| crystal | symmetry | theory | mean atomic volume [Å^3/atom] | observed |
|---|---|---|---|---|
| monoclinic K4V2O7 | C2/m | DFT (r2SCAN) | 17.4 | - |
| LuBS3 | Pna21 | DFT (r2SCAN) | 18.5 | - |
| Ca5Pd3Sb2 | R-3m | r2SCAN+rVV10 | 23.7 | - |
| RbKLi2Cl4 | I-4 | r2SCAN+rVV10 | 25.3 | - |
| orthorhombic UWC2 | Pnma | DFT (r2SCAN) | 12.7 | - |
| Cs2Mg4Cd13 | R3m | DFT (r2SCAN) | 25.6 | - |
| tetragonal ThCo2As2 | I4/mmm | DFT (r2SCAN) | 16.6 | - |
| triclinic Cs7Co3O10 | P1 | r2SCAN+U | 24.0 | - |
| TiMnFe2Sb2 | P-4m2 | DFT-PBE | 16.8 | - |
| monoclinic CuCrCl4F | C2/c | r2SCAN+U | 22.8 | - |
| trigonal CaMg2InN3 | P3m1 | DFT (r2SCAN) | 13.8 | - |
| orthorhombic Ba10Tb6O15I8 | Pmmm | r2SCAN+rVV10 | 27.7 | - |
| rhombohedral Na2Au2In | R-3m | DFT (r2SCAN) | 20.6 | - |
| orthorhombic TaI2Cl2 | Immm | r2SCAN+rVV10 | 30.1 | - |
| tetragonal Cu2ZnTiS4 | I-42m | DFT (r2SCAN) | 18.8 | - |
| cubic V15Bi | Fm-3 | DFT-PBEsol | 13.7 | - |
| orthorhombic Cs3TeBr | Cmcm | r2SCAN+rVV10 | 53.2 | - |
| LiCr3TeO8 | R3m | r2SCAN+U | 11.4 | - |
| rhombohedral Ni2CuAl5 | R3m | DFT (r2SCAN) | 14.4 | - |
| Zr2TcH6 | I4/mmm | DFT-PBEsol | 8.1 | - |
| hexagonal Li2S | P6_3mc | hybrid DFT (HSE06) | 15.1 | Li2S (Fm-3m): volume = 15.62 Å³/atom (diffraction) |
| tetragonal Cs3Tl2Pb | I4/mmm | DFT-PBE | 53.4 | - |
| monoclinic BaSb2 | P2_1/m | DFT-PBE | 36.1 | volume = 35.13 Å³/atom (diffraction) |
| trigonal ZnBe2N2 | P-3m1 | DFT-PBEsol | 8.3 | - |